| compound | symmetry | case | experiment | functional | remark | result |
|---|---|---|---|---|---|---|
| NaLaTi$_{2}$O$_{6}$ | P4/mmm | - | - | MACE-MPA-0 (machine-learned potential) | - | V/N 12.0 A^3/atom |
| Cs$_{4}$PCl | P-6m2 | - | - | PET-MAD-S 1.6 (machine-learned potential) | - | frequency of the lowest Γ-point optical mode (negative values denote imaginary frequencies) 30.18 cm⁻¹ |
| VMoS2Se2 | P-6m2 | - | - | DFT-PBE | - | N(E) within ~0.2 eV of E$_{F}$ 0.212 states/eV per atom; spin polarisation in the vicinity of the Fermi level -7.00 %; largest on-site spin moment 1.004 μB |
| B2 TiRh | Pm-3m | - | TiRh (P4/mmm): volume = 14.60 Å³/atom (diffraction) | DFT (r2SCAN) | - | V/N 14.8 A^3/atom |
| PdCoPt$_{3}$Ni$_{3}$ | P-4m2 | - | - | DFT (LDA) | - | net spin moment 0.59 μB/atom |
| β-Mg$_{3}$As$_{2}$ | - | - | - | SevenNet-l3i5+D3(BJ) (machine-learned potential) | - | bulk modulus B 60 GPa |
| As2Te3 | C2/m | - | highest zone-centre phonon = 200 cm⁻¹ (alpha, monoclinic, powder, 300 K, Raman spectroscopy) | PET-OMat-S+D3(BJ) (machine-learned potential) | without LO-TO splitting | highest phonon wavenumber at q = 0 (without LO–TO splitting) 198 cm⁻¹ |
| Fe2Ni2O | Cmmm | - | - | DFT-PBEsol | - | E$_{f}$ -0.25 eV/atom |
| FeO | R-3m | - | FeO (Fm-3m): ordered moment = 4.03 μB (for Fe, for the composition Fe₀.₉₉O, at 8 K, by neutron diffraction, on a powder) | DFT-PBEsol | - | N(E) within ~0.4 eV of E$_{F}$ 0.648 states/eV per atom; ω$_{max}$(Γ) of the simulation cell 423.8 cm⁻¹; largest on-site spin moment 3.330 μB |
| LaBiFe$_{2}$O$_{6}$ | R32 | under 2.5 GPa pressure | - | RPBE | - | net spin moment 0.64 μB/atom |
| CrB-type SrSi | Cmcm | ε$_{biax}$ = +2.4% in the (100) plane | - | PET-OMAD-S (machine-learned potential) | - | energy difference ΔE with respect to the unstrained lattice 7.977 meV/atom; ⟨σ$_{∥}$⟩ (tension positive) 1.849 GPa |
| L10 FeNi | P4/mmm | - | FeNi (alloy, Fm-3m): ordered moment = 2.6 μB (for Fe, neutron diffuse scattering) | PW91 | - | N(E) within ~0.2 eV of E$_{F}$ 0.627 states/eV per atom; average v$_{F}$ 4.643 10⁵ m/s; spin polarisation in the vicinity of the Fermi level -31.31 %; largest on-site spin moment 2.577 μB |
| SrLa$_{2}$SnO$_{6}$ | R32 | - | - | MACE-MPA-0 (machine-learned potential) | without LO-TO splitting | highest phonon wavenumber at q = 0 (without LO–TO splitting) 603 cm⁻¹ |
| Mg$_{2}$PtPd | Fm-3m | uniaxially strained by +0.5% along [111] | - | DFT (r2SCAN) | - | N(E) within ~0.2 eV of E$_{F}$ 0.347 states/eV per atom; average v$_{F}$ 8.153 10⁵ m/s; energy difference ΔE with respect to the unstrained lattice 0.216 meV/atom; axial stress under uniaxial loading (tensile positive) 0.925 GPa |
| Sn$_{3}$S$_{4}$Se$_{2}$ | - | 2D sheet | - | HSE06@PBE | doubtful | E$_{vac}$ − E$_{VBM}$ 6.60 eV |
| ordered Ta$_{0.4}$Nb$_{0.6}$P | P-6m2 | - | - | PET-MAD-S 1.6 (machine-learned potential) | without LO-TO splitting | highest phonon wavenumber at q = 0 (without LO–TO splitting) 405 cm⁻¹ |
| Fe$_{3}$CoB$_{4}$ | Imm2 | uniaxially strained by -0.5% along [100] | - | DFT-PBE | - | N(E) within ~0.2 eV of E$_{F}$ 0.568 states/eV per atom; spin polarisation in the vicinity of the Fermi level -54.47 %; largest on-site spin moment 1.596 μB; energy difference ΔE with respect to the unstrained lattice 0.230 meV/atom; axial stress under uniaxial loading (tensile positive) -1.612 GPa |
| InTaC2 | P63mc | - | - | hybrid DFT (HSE06) | - | calculated E$_{gap}$ 1.38 eV |
| LaLuO$_{3}$ | P-3m1 | - | LaLuO3 (Pnma): optical gap = 5.6 eV (at an unstated temperature, on a single crystal) | HSE06@PBE | doubtful | calculated E$_{g}$ (direct) 5.524 eV |
| Sr$_{2}$ZrRuO$_{6}$ | I4/m | uniaxially strained by +3.6% along [100] | - | DFT-PBEsol | - | c-axis length 8.030 Å; density 5.928 g/cm3; average nearest-neighbor distance 2.111 Å; shortest Ru nearest-neighbour distance 1.964 Å; maximum first-shell Ru–neighbour separation r$_{max}$ 1.989 Å; average Poisson strain -1.011 % |
| Fe$_{2}$PtCo | I4/mmm | - | - | DFT-PBE | - | N(E) within ~0.2 eV of E$_{F}$ 1.011 states/eV per atom; average v$_{F}$ 3.246 10⁵ m/s; spin polarisation in the vicinity of the Fermi level -40.24 %; largest on-site spin moment 2.682 μB |
| TiSi | Cmmm | - | - | DFT-PBEsol | - | N(E) within ~0.2 eV of E$_{F}$ 0.548 states/eV per atom |
| GeNiSi | F-43m | - | - | RPBE | - | N(E) within ~0.2 eV of E$_{F}$ 0.353 states/eV per atom; average v$_{F}$ 7.493 10⁵ m/s |
| IrCo2Ni | P21/m | - | - | DFT-PBE | - | net spin moment 0.97 μB/atom |